We ran r2SCAN meta-GGA on Al2SeS (Cmmm) (1 + 1 superlattice) and found that its CBM effective mass is 0.46 mₑ.
When the Ti-Ag-Au compound Ti6AgAu (F4132) (periodic 2/2 multilayer) is calculated with PET-OMAD-S (machine-learned potential), the formation energy is -0.21 eV atom⁻¹.
We ran DFT-LDA on aluminum monotelluride (AlTe) (Fm-3m) and found that its theoretical bandgap is 0.00 eV.
When TaRuSi (tantalum ruthenium silicide) (P-6m2) is calculated with HSE06 hybrid DFT, the theoretical bandgap is 0.00 eV. Experiment gives TaRuSi (Ima2) a band gap of 0 eV (a metal, no gap).
We ran HSEsol on BaAg2ZnSi (Imm2) and found that its volume is 22.1 Å³ per atom.
When Mg2SiAl2 (P2/m) is calculated with MS0, the volume is 18.0 Å³ per atom.
We ran r2SCAN+D3(BJ) on a 2D slab of boron monoselenide (BSe) and found that its valence band maximum below the vacuum level is 5.85 eV.
When CdI2-type silicon disulfide is calculated with HSE06+D3, the volume is 18.3 Å³ per atom. Measurements on SiS2 (I-42d) find a volume of 21.34 Å³/atom (diffraction).
We ran HSE06 hybrid DFT on a 2D slab of chromium sulfide chloride (CrSCl) and found that its theoretical bandgap is 3.29 eV.
When the Ba-Mg-Au-Zn compound BaMg2AuZn (I4mm) is calculated with r2SCAN meta-GGA, the volume is 25.5 Å³ per atom.
When HgSnSe (Cmme) is calculated with PBEsol+D3(BJ), the density of states within about 0.4 eV of the Fermi energy is 0.173 states/eV per atom.
We ran DFT (PBEsol) on SrMgPH (P-6m2) and found that its formation energy is -0.82 eV atom⁻¹.
We ran DFT (PBEsol) on wolframite-type manganese molybdate and found that its formation energy is -1.90 eV atom⁻¹. When MnMoO4 (C2/m) is measured, the formation enthalpy is -2.058 eV/atom (298 K, solution calorimetry).
We ran optB86b-vdW on FeNiGe2 (P6/mmm) (1 + 1 superlattice) and found that its density of states within about 0.4 eV of the Fermi energy is 0.777 states/eV per atom, its spin polarisation of the electronic states near the Fermi level is -30.08 % and its largest on-site spin moment is 1.290 Bohr magnetons.
When the La-Fe-Al compound LaFeAl3 (Pm-3m) is calculated with DFT (PBEsol), the ω_max(Γ) of the simulation cell is 477.8 cm^-1, the VRH Poisson's ratio is 0.204, the longitudinal sound velocity vl (polycrystalline) is 6.169 km/s, the transverse sound velocity vt of the polycrystalline aggregate is 3.761 km/s and the Debye characteristic temperature from elastic data is 465.9 K.
We ran DFT (PBEsol) on In4Sb (indium antimonide) (P-3m1) (remark: doubtful: differences from other cells or methods may come from unequal k-meshes, smearings or other settings) and found that its volume is 26.0 Å³ per atom.